Within AM05, Bi₂O₆PbSr [R3, No. 146] is found to have a harmonic average of the effective mass of holes over crystal directions of 7.346 m_0. As₄Li₂Mg₂Sr₃ [P3̄m1, No. 164] was studied in PET-OMat-S+D3(BJ) (machine-learned potential), where its Voigt–Reuss–Hill shear modulus equals 36.97 GPa, its modulus of elasticity (Hill average) equals 87.92 GPa, its C11 equals 100.5 GPa, its C12 equals 22.54 GPa, its C13 equals 26.97 GPa and its C33 equals 73.33 GPa. Experimentally, unstrained LaO4V (P21/c) has a volume of 13.91 Å³/atom (diffraction). tetragonal LaO₄V [I4₁/amd, No. 141] (+1.5% biaxial strain in the (001) plane) was studied in DFT-PBEsol, where its volume per atom equals 15 Å³/atom. Ge2Al2S5 [P-3m1] was studied in hybrid DFT (HSE06) (remark: doubtful: it includes the strain energy of another functional's geometry), where its formation energy equals -0.6 eV/atom.